Fe3Ni5Pt8 [Amm2, orthorhombic] by DFT (r2SCAN) -> density of states within about 0.4 eV of the Fermi level 0.864 states/eV per atom, spin polarisation near the Fermi level -57.53 %, largest spin moment on one atom 3.326 μB
Cu3NbS2O2 [Cmm2, orthorhombic] by DFT-PBEsol -> formation energy -0.83 eV/atom
AuAgSb3 [C2, monoclinic] by DFT-PBE -> density of states within about 0.2 eV of the Fermi level 0.451 states/eV per atom
TeCr3O8 [Pm, monoclinic] by r²SCAN+rVV10 -> density of states within about 0.4 eV of the Fermi level 0.276 states/eV per atom, spin polarisation near the Fermi level 79.65 %, largest spin moment on one atom 2.047 μB
TiO2(B) [C2/m, monoclinic], +1% [010] uniaxial strain by GFN1-xTB (tight binding) (remark: doubtful) -> mean electron effective mass 2.50 m_e; vs experiment: unstrained TiO2 (anatase, I41/amd): electron mass 1 m_e (approximate)
4H-ZnS [P63mc], +0.5% biaxial strain in the (0001) plane by PET-OMat-S+D3(BJ) (machine-learned potential) -> volume 19.6 Å³/atom; vs experiment: unstrained ZnS (4-layer polytype, P63mc): volume 19.81 Å³/atom (diffraction)
CsCl-type CsAu, pressurized to 1 GPa by DFT-PBE -> hole mass (harmonic mean over directions) 0.177 m_e
RbKPtI6 [F-43m] by DFT-PBEsol -> bulk modulus 13 GPa
HfTiNbN3 [I4mm, tetragonal], +1% [110] uniaxial strain by rev-vdW-DF2 -> computed band gap 0.00 eV
Rb2CaH4 [I4/mmm, tetragonal], (110) biaxial strain, ε = -3% by DFT (r2SCAN) -> strain normal to the (110) plane 1.528 %
LiCuCl2 [P4/mmm, tetragonal] by DFT-PBEsol -> hole mass (harmonic mean over directions) 1.800 m_e
ordered Hf0.5Zr0.5N [P4/mmm, tetragonal] by DFT (r2SCAN) -> lowest optical phonon at the zone centre (negative if imaginary) 176.1 cm⁻¹
HfPtS4, two-dimensional (2D) nanosheet, biaxial strain ε_∥ = +1% by DFT-PBEsol -> ionization energy 6.10 eV
ordered In0.8Al0.2P0.4Sb0.6 [Imm2, orthorhombic], (001) biaxial strain, ε = -1% by DFT (r2SCAN) -> longest distance from Al to its first shell of neighbours 2.658 Å, strain normal to the (001) plane 1.056 %
LiCdF3 [Pm-3m, cubic] by PET-MAD-S 1.6 (machine-learned potential) -> shear modulus (Hill average) 19.24 GPa, Young's modulus (Hill average) 52.69 GPa, elastic constant C11 139.1 GPa, elastic constant C12 31.44 GPa, elastic constant C44 8.01 GPa, Poisson's ratio (Hill average) 0.370
hcp Al [P63/mmc] by PW91 -> density of states within about 0.2 eV of the Fermi level 0.421 states/eV per atom, mean Fermi velocity 14.66 10⁵ m/s